## BaGeAs2O8 (C2/m, monoclinic)
SevenNet-l3i5 (machine-learned potential) results
cell volume per atom: 14.8 Å³ per atom

## Sr2ZnWO6 (Fm-3m)
r²SCAN+rVV10 results
cell volume per atom: 12.5 Å³ per atom
experiment: volume = 12.59 Å³/atom (diffraction)

## HfMoZr4N6 (Pm), +2.4% uniaxial strain along [001]
DFT-r2SCAN results
cell volume per atom: 11.8 Å³ per atom

## PbFeSi (Ima2, orthorhombic)
DFT-PBEsol results
remark: not the ground state
cell volume per atom: 16.3 Å³ per atom

## CoNi (C2/m)
optB86b-vdW results
cell volume per atom: 10.6 Å³ per atom

## NiPd2Si4 (C2/m, monoclinic), +1.6% strain applied along the [100] axis
DFT-PBEsol results
remark: doubtful: it relaxed to a cell whose proportions differ from the given one's by over 8%
cell volume per atom: 14.6 Å³ per atom

## Al8RhTa2Ti (Pmm2, orthorhombic)
DFT-r2SCAN results
cell volume per atom: 15.4 Å³ per atom

## A15 Cr3Ge, -4.5% (111) biaxial strain
DFT-r2SCAN results
cell volume per atom: 11.1 Å³ per atom